Simulation summary

When orthorhombic La₄BiSb (lanthanum bismuth antimonide) (space group No. 42) is calculated with DFT (PBE), the V/N is 33.7 Å³ per atom.

When rhombohedral InAlAsSb (space group No. 160) is calculated with DFT (LDA), the V/N is 27.9 Å³ per atom.

When unstrained TiSe2 (P-3m1) is measured, the volume is 21.80 Å³/atom (diffraction). We ran r²SCAN+rVV10 on 1T-TiSe2 (space group P-3m1) (-1.2% biaxial strain in the (0001) plane) and found that its V/N is 21.7 Å³ per atom.

Experimentally, unstrained ScAlO3 (Pnma) has a volume of 9.30 Å³/atom (293 K, diffraction). When rhombohedral ScAlO₃ (scandium orthoaluminate) (space group No. 155) (-1% uniaxial strain along [0001]) is calculated with DFT (PBEsol), the V/N is 10.0 Å³ per atom.

We ran PET-OMat-S (machine-learned potential) on trigonal Y₃GaN₄ (yttrium gallium nitride) (space group No. 156) (at 4 GPa) and found that its V/N is 15.8 Å³ per atom.

We ran MACE-MPA-0 (machine-learned potential) on La2AuCuSe4 (space group Pma2) (-3.6% biaxial strain in the (001) plane) and found that its V/N is 24.3 Å³ per atom.

When PbGeSi14 (space group P-42m) (+1.6% uniaxial strain along [001]) is calculated with GFN1-xTB (tight binding), the V/N is 23.3 Å³ per atom.

We ran SevenNet-l3i5 (machine-learned potential) on Mn6ZnGeC2 (space group P4/mmm) and found that its V/N is 11.2 Å³ per atom.

When tetragonal RbLaSn₂O₆ (rubidium lanthanum tin oxide) (space group No. 121) is calculated with SevenNet-l3i5 (machine-learned potential), the V/N is 14.0 Å³ per atom.

We ran DFT (PBEsol) on trigonal SiGe₇ (space group No. 156) and found that its V/N is 22.3 Å³ per atom.

We ran Stillinger-Weber (force field) on monoclinic CdZnS₂ (cadmium zinc sulfide) (space group No. 8) (+1% uniaxial strain along [001]) and found that its V/N is 22.3 Å³ per atom.

We ran PBE+D3(BJ) on rhombohedral Ag₄AsF (space group No. 166) (at 5 GPa) and found that its V/N is 16.3 Å³ per atom.

We ran PET-MAD-S 1.6 (machine-learned potential) on rhombohedral In₄AlP₃Sb₂ (space group No. 160) and found that its V/N is 28.0 Å³ per atom.

When orthorhombic HfTi₃O₈ (hafnium titanium oxide) (space group No. 21) (-3% biaxial strain in the (100) plane) is calculated with CHGNet 0.3.0 (machine-learned potential), the V/N is 12.0 Å³ per atom.

We ran DFT (PBEsol) on rhombohedral MgHgZn₃S₅ (magnesium mercury zinc sulfide) (space group No. 160) and found that its V/N is 21.1 Å³ per atom.

We ran PET-OMat-S (machine-learned potential) on tetragonal SnSi₂Ge₃ (space group No. 119) (+1.5% biaxial strain in the (001) plane) and found that its V/N is 24.8 Å³ per atom.

When trigonal Cd₃SeTe₂ (space group No. 156) is calculated with bond-order (force field), the V/N is 31.7 Å³ per atom.

We ran PET-OMat-S (machine-learned potential) on tetragonal TiNbS₄ (titanium niobium sulfide) (space group No. 88) and found that its V/N is 19.1 Å³ per atom.

When monoclinic Ti₅C₂N₃ (space group No. 12) is calculated with GFN1-xTB (tight binding), the V/N is 9.5 Å³ per atom.

We ran PBE+D3 on cubic SnSi₃C₄ (space group No. 215) and found that its V/N is 11.7 Å³ per atom.

We ran SevenNet-l3i5 (machine-learned potential) on rhombohedral Na₃Ag₂F₅ (sodium silver fluoride) (space group No. 166) and found that its V/N is 14.0 Å³ per atom.

We ran rev-vdW-DF2 on tetragonal Pb₂SSe (space group No. 123) and found that its V/N is 27.9 Å³ per atom.

Experiment gives Au (Fm-3m) a volume of 16.96 Å³/atom (diffraction). We ran TPSS on cubic Au (gold) (space group No. 225) and found that its V/N is 17.5 Å³ per atom.

As measured, unstrained AuTe2I (Pmma) has a volume of 30.24 Å³/atom (diffraction). When orthorhombic AuTe₂I (space group No. 51) (-0.8% uniaxial strain along [010]) is calculated with PET-OMat-S (machine-learned potential), the V/N is 32.1 Å³ per atom.